Calculations on C18H8B2N4O4 (space group P-1) (at 2 GPa) with CHGNet 0.3.0+D3(BJ) (machine-learned potential) yield an average volume per atom of 9.1 Å^3/atom. Experimentally, C18H8B2N4O4 (P-1) at ambient pressure has a volume of 11.64 Å³/atom (173 K, diffraction).